Computed values

compound, symmetry, case, experimental value, functional, remark, result
Ba₃Ti₃O₆(BO₃)₂, P31m, -, -, r2SCAN, -, ρ 4.95 g/cm^3; energy above the convex hull of competing phases 12 meV per atom; crystal binding energy relative to isolated atoms 6.55 eV atom⁻¹
BaMgSbF, P4/nmm, -, -, r2SCAN, -, "BTE-calculated LTC along the a axis at 300 K using r2SCAN 4.31 W/mK; lattice contribution to the thermal conductivity along b at 300 K (Boltzmann transport, r2SCAN meta-GGA) 4.31 W/mK; lattice thermal conductivity along [001] at 300 K obtained by solving the BTE with r2SCAN force constants 2.49 W/mK; cutoff MFP giving half of the total lattice thermal conductivity at 300 K by the BTE with the r2SCAN meta-GGA 23.0 nm; mean κ_lat at 300 K with no phonon–isotope scattering (r2SCAN phonon BTE) 3.77 W/mK; 4ph scattering rate Γ_4ph normalised by the total rate for heat-carrying modes at 300 K (BTE with r2SCAN force constants) 7.8 %"
ordered Sc₀.₅In₀.₅N, P4̄m2, -, -, "PBEsol, with HSE06's band energies", -, electron weighted mobility μw (mobility × DOS mass^(3/2)) 120 cm²/Vs; electron mobility along [001] (tetragonal) or [0001] (trigonal or hexagonal) 580 cm²/Vs
Ba₄Cu₂Sc₂O₉, Fmmm, -, -, Boltzmann equation in r2SCAN+U, without scattering by spins, "ratio of maximum to minimum directional lattice thermal conductivity at 300 K from the Boltzmann transport equation with r2SCAN+U 1.23; minimum over directions of the lattice thermal conductivity κl at 300 K from Boltzmann transport using r2SCAN with a Hubbard U correction 2.79 W/mK; average lattice thermal conductivity at 300 K from the Boltzmann transport equation with r2SCAN+U 3.21 W/mK; average κ_lat (r2SCAN+U, 300 K, grain size 50 nm) 2.3 W/mK"
Y-123 (Ba₂YCu₃O₇), -, -, "shear modulus = 63.1 GPa (corrected for porosity, extrapolated to 0 K, by ultrasonic pulse-echo measurement, on a polycrystal), Young's modulus = 157.9 GPa (powder, 0 K, ultrasonic pulse-echo)", r2SCAN+rVV10, -, shear modulus 69 GPa; elastic modulus 176 GPa
BaPdSi3, I4mm, -, -, r2SCAN, -, average interband ε2 from 800 to 2500 nm 31.8; mean absorption cross section per unit volume of a small sphere in water at wavelengths from 700 to 1350 nm 6.3 μm² per μm³; mean absorption cross section per unit volume of a small sphere in water at wavelengths from 400 to 700 nm 14.2 μm² per μm³
ScZr₂N₃, C2/m, -, -, r2SCAN, -, shear modulus 172 GPa; elastic modulus 418 GPa
MgAl2O4 spinel, Fd-3m, -, -, HSE06, -, calculated smallest valence-to-conduction band separation at the same k-point 7.22 eV
Y₃MgN, Pm3̄m, -, -, r2SCAN, -, bulk modulus B0 75 GPa
Sc2In4O9, P-3c1, -, -, r2SCAN, -, ρ 6.18 g/cm^3; energy above the convex hull of competing phases 41 meV per atom; crystal binding energy relative to isolated atoms 5.36 eV atom⁻¹
BaCuTe₂ (113), P4/nmm, -, -, r2SCAN, -, vacuum work function 4.58 eV
SrFe(PO₄)F₂, P2₁/c, -, -, r2SCAN+U, -, ρ 4.19 g/cm^3; energy above the convex hull of competing phases -15 meV per atom
naumannite (Ag₂Se), -, -, -, r2SCAN+rVV10, -, visible light transmittance of a film 10 nm thick 33 %; plasmonic figure of merit −ε′/ε″ at 633 nm 0.00; reflectance R at λ = 633 nm 38 %; reflectance difference between polarizations at 633 nm 2 points; average interband ε2 from 800 to 2500 nm 3.74; mean absorption cross section per unit volume of a small sphere in water at wavelengths from 700 to 1350 nm 1.8 μm² per μm³
Hg₂Cd₂ZnSe₅, I4̄m2, -, -, HSE06, -, calculated smallest valence-to-conduction band separation at the same k-point 0.78 eV; calculated electronic band gap Eg with SOC included 0.66 eV
Ruddlesden-Popper Ba₂SnO₄, -, "gap: HSE06, wavelength: 589, thickness: 500", -, "r2SCAN with independent particles and HSE06's gap, where absorption reaches 1 per μm", "by direct transitions alone, 0.39 eV above the indirect gap", E(α = 1 μm⁻¹) 4.84 eV
ordered MgSe₀.₇₅S₀.₂₅, R3m, -, -, r2SCAN+rVV10, -, E_form -1.49 eV atom⁻¹